compound & system & method & volume per atom [Å^3/atom] & measured \\
\hline
karrooite (magnesium dititanate) & at 9 GPa & DFT (PBEsol) & 10.7 & MgTi2O5 (Cmcm) at ambient pressure: volume 11.37 Å³/atom (diffraction) \\
δ′-niobium(III) nitride & - & DFT (PBE) & 10.7 & volume 10.55 Å³/atom (diffraction) \\